Simulation summary

At the MS1 level, cubic CaIn3 [Pm-3m, no. 221] shows a ΔH_f of -0.38 eV atom⁻¹.
At the BEEF-vdW level, tetragonal Rh3NiAl4 [P4/mmm, no. 123] shows a ΔH_f of -0.97 eV atom⁻¹.
According to PET-MAD-S 1.6 (machine-learned potential), rhombohedral NaGaIn2F6 [R-3m, no. 166] has a ΔH_f of -2.52 eV atom⁻¹.
According to RPA@r²SCAN, zinc-blende GaSb [F-43m] has a ΔH_f of -0.23 eV atom⁻¹. In the lab, it shows a formation enthalpy of -41.8 kJ/mol, or -0.217 eV/atom (298 K).
According to r²SCAN+rVV10, monoclinic Cs2NaInI4 [P2/m, no. 10] has a ΔH_f of -1.54 eV atom⁻¹.
According to PET-OMat-S (machine-learned potential), Pb2HgSTe2 [P-3m1] has a ΔH_f of -0.28 eV atom⁻¹.
According to HSE06+D3(BJ), monoclinic TaNb2S6 [Cm, no. 8] has a ΔH_f of -1.27 eV atom⁻¹.
At the PET-MAD-S 1.6 (machine-learned potential) level, orthorhombic CsRbCaClI3 [Imm2, no. 44] shows a ΔH_f of -2.10 eV atom⁻¹.
According to PET-MAD-S 1.6 (machine-learned potential), tetragonal Ag2HgSnS4 [I-42m, no. 121] has a ΔH_f of -0.32 eV atom⁻¹.
According to PBEsol, orthorhombic IrGe [Pnma, no. 62] has a ΔH_f of -0.33 eV atom⁻¹. When it is measured, the formation enthalpy is -66.2 kJ/mol (by direct synthesis calorimetry).
According to r²SCAN-L, cubic Ca4Cu [Pm-3m, no. 221] has a ΔH_f of 0.00 eV atom⁻¹.
According to PET-OMat-S (machine-learned potential), HfTiC [Pmn21] has a ΔH_f of -0.64 eV atom⁻¹.
According to LDA, cubic InTaO4 [F-43m, no. 216] has a ΔH_f of -2.36 eV atom⁻¹.
At the r2SCAN level, tetragonal La2Co2AlSi [P4mm, no. 99] shows a ΔH_f of -0.46 eV atom⁻¹.
At the r²SCAN+D4 level, monoclinic Ga3AlNSbAs2 [Pm, no. 6] shows a ΔH_f of -0.29 eV atom⁻¹.
According to PET-OMat-S (machine-learned potential), tetragonal CsLiCdS2 [I-4m2, no. 119] has a ΔH_f of -1.08 eV atom⁻¹.
According to rVV10, Ge2NiCl6 [P-3] has a ΔH_f of -0.94 eV atom⁻¹.
At the HSE06 level, Li5Ni [P-62m] shows a ΔH_f of 0.09 eV atom⁻¹.
At the SevenNet-0 (machine-learned potential) level, Ba2SrIn2AsP3 [Cm] shows a ΔH_f of -0.83 eV atom⁻¹.
At the AM05 level, tetragonal Ir3Pb2Al [P4/mmm, no. 123] (remark: doubtful: it includes the strain energy of another functional's geometry) shows a ΔH_f of 0.11 eV atom⁻¹.
According to LDA, orthorhombic Hg3SeTe2 [Imm2, no. 44] (remark: doubtful: it includes the strain energy of another functional's geometry) has a ΔH_f of -0.16 eV atom⁻¹.
According to r2SCAN, orthorhombic Ti2PtSi2 [Immm, no. 71] has a ΔH_f of -0.88 eV atom⁻¹.
At the r²SCAN+SOC level, orthorhombic CaMgNb2B8 [Immm, no. 71] shows a ΔH_f of -0.55 eV atom⁻¹.
According to HSE06, tetragonal CuZnHgBS4 [I-4, no. 82] has a ΔH_f of -0.52 eV atom⁻¹.